NaSrHfNbO6 (P42/mmc); DFT (r2SCAN); volume per atom: 13.1 Å3/atom
niobium arsenide (I4_1md, #109); DFT-PBEsol; volume per atom: 17.1 Å3/atom [lab value: volume = 17.39 Å³/atom (diffraction)]